(NH4)2PO3F (Pna21): calculated and measured properties

Volume
- calculated, r²SCAN+rVV10: 8.79 Å³/atom
- expt.: 9.03 Å³/atom (252 K, diffraction)
- expt.: 9.03 Å³/atom (260 K, diffraction)